## UReO6 in P4/mmm
HSE06 results
theoretical band gap: 0.00 eV

## (110) RhInBi surface in F-43m, slab thickness = 20.5 Å
SG4 results
work function: 4.19 eV

## Sr2Pd2SiGe5 in Amm2
PET-MAD-S 1.6 (machine-learned potential) results
shear modulus (Hill average): 31.57 GPa
Young's modulus (Hill average): 83.08 GPa
highest zone-centre vibration of the computed cell: 311.0 cm⁻¹
energy of mixing from SrPdSi3 and SrPdGe3 in the I4mm structure: 0.731 meV/atom
Poisson's ratio (Hill average): 0.316
longitudinal speed of sound in a polycrystal: 4.288 km/s

## Mg2Ga in P63/mmc
PET-MAD-S 1.6 (machine-learned potential) results
volume: 20.3 Å³/atom
measured: Mg2Ga (P-62c): volume = 20.15 Å³/atom (diffraction)

## MoW3ReS9Te in Cm
r2SCAN results
remark: doubtful: it includes the strain energy of another functional's geometry
energy of mixing from Mo4ReS9Te and W4ReS9Te in the Cm structure: 2.156 meV/atom

## Ta2NbVO10 in Amm2, neutral oxygen vacancy (site 2 of 6), 28-site supercell
OFR2 results
net spin moment of the cell: 2 μB
largest spin moment on one atom: 0.912 μB

## CaPdCd in Pnma, neutral calcium on the cadmium site, 24-site supercell, all Δμ = 0 relative to the elemental phases
r2SCAN results
formation energy: 0.39 eV

## Mg3La4Ge in P4/mmm, (110) surface, 5.6 Å film
HSE06 results
density of states within about 0.2 eV of the Fermi level: 0.843 states/eV per atom

## Li2CO3 in P63/mcm, neutral carbon vacancy, 36-site supercell, all Δμ = 0 relative to the elemental phases
LDA results
remark: doubtful: it includes the strain energy of another functional's geometry
formation energy: 6.19 eV

## A15 V3Ir in Pm-3n, magnesium at the vanadium position, sublattice concentration 1/24
PBEsol results
density of states within about 0.4 eV of the Fermi level: 0.775 states/eV per atom

## ScAgGa in P63/mmc, (11-20) surface, 4.4 Å film
PBEsol results
work function: 4.11 eV

## CuAs7PS7Br in P21/c, Se substituting for Br, 1 in 4
HSE06+D3(BJ) results
theoretical widest gap near the Fermi level: 1.546 eV
theoretical gap between filled and empty levels: 0.637 eV
net spin moment of the cell: 1 μB
largest spin moment on one atom: 0.178 μB